Computed values

Compound; Symmetry; Case; Functional; Remark; Calculated energy gap [eV]; expt.
Rh-Co-Ga compound RhCo₄Ga₅; P4/mmm; (110) face, 6.1 Å film; HISS; -; 0.00; -
Nb-Co-In compound Nb₂Co₂In; P4/mbm; -; MS0; -; 0.00; -
BiSb₃S₃Te₃; Pm; freestanding sheet, 1 layer; HISS+SOC; -; 1.19; -
Hg₂Al₇InSb₈Te₂; Pm; -; HSE; -; 1.41; -
Nb₂WS₄Se₂; Cm; -; DFT-LDA; -; 0.00; -
clinopyroxene CaFeGe₂O₆; -; -; GGA-PBEsol; -; 0.00; -
BaI₄ (barium iodide); P1̄; -; GGA-PBEsol; -; 1.57; -
Ag₂CrBr₆ (silver chromium bromide); R3̄; freestanding sheet, 1 layer; optB88-vdW; -; 0.00; -
NiAg2Cu4; R3m; (11-20) surface, 6.6 Å film; HSEsol; -; 0.00; -
KVSe₂ (potassium vanadium selenide); P6₃/mmc; (112̄0) face, 3.5 Å film; HSE12; doubtful: the cells may differ in a second way, such as a distortion that only some of them made, so their differences needn't come from the stated change; 1.97; -
Pt2ZnSi2; C2/m; -; HSE; -; 0.00; -
Pb3Se2Te; P2/m; (110) surface, 11.4 Å film; HSE; -; 0.97; -
Ba2YInAg2S2Se4; C2/m; -; RS-DDH; -; 1.45; -
SnSb₃ (tin antimonide); R3̄m; (101̄1) face, 12.3 Å film; HISS+SOC; -; 0.00; -
Ru-Al compound RuAl₈; I4/mmm; (101) face, 14.2 Å film; HSE; -; 0.00; -
Y-Ru-Zn compound Y₃Ru₂Zn; P4/mmm; (110) face, 4.8 Å film; GGA-PBEsol; -; 0.00; -
Ba7SrGe4As8; P1; -; HSE; -; 0.96; -
Ti2In; P63/mmc; (11-20) surface, 9.4 Å film; HSE; -; 0.00; -
CsAcS₂ (cesium actinium sulfide); R3̄m; -; HSEsol; -; 3.48; -
Ni₂Se₃ (nickel selenide); R3̄c; (0001) face, 10.4 Å film; DFT-LDA; -; 0.00; -
Fe-Ni-Al compound FeNi₄Al; C2/m; (100) face, 3.8 Å film; r²SCAN; -; 0.00; -
La₃PAs₂; Immm; -; HSE; doubtful: the gap is so narrow that the bands may be crossed or inverted; 0.03; -
InGeTe₂; R3̄m; -; r²SCAN; -; 0.00; -
ScCoNiGe2; I-4m2; -; HSE; -; 0.00; -
Hf-Mn-Rh compound Hf₂MnRh; Fm3̄m; -; PBEsol+SOC; -; 0.00; -
AgNiO₂ (silver nickel oxide); C2/c; -; DFT-LDA; -; 0.00; -
LaCoPO; P4/nmm; -; HSE; -; 0.00; band gap = 0 eV (metallic, no gap)
Cu₂GeSeTe₂; Cm; -; r2SCAN+SOC; -; 0.00; -
Ir-Rh compound Ir₅Rh₄; I4/mmm; -; HISS; -; 0.00; -
InAuZrTe₃ (indium gold zirconium telluride); -; (010) thin film, about 8 Å thick (on the ordered crystal's own axes), with Hg for the outermost In; HSE; -; 0.00; -
Au-Ag-Sn compound Au₆AgSn₈; R3̄; (101̄1) face, 13.1 Å film; rev-vdW-DF2; -; 0.00; -
CoPtNi₂Si₂ (cobalt platinum nickel silicide); P4mm; -; HSE; -; 0.00; -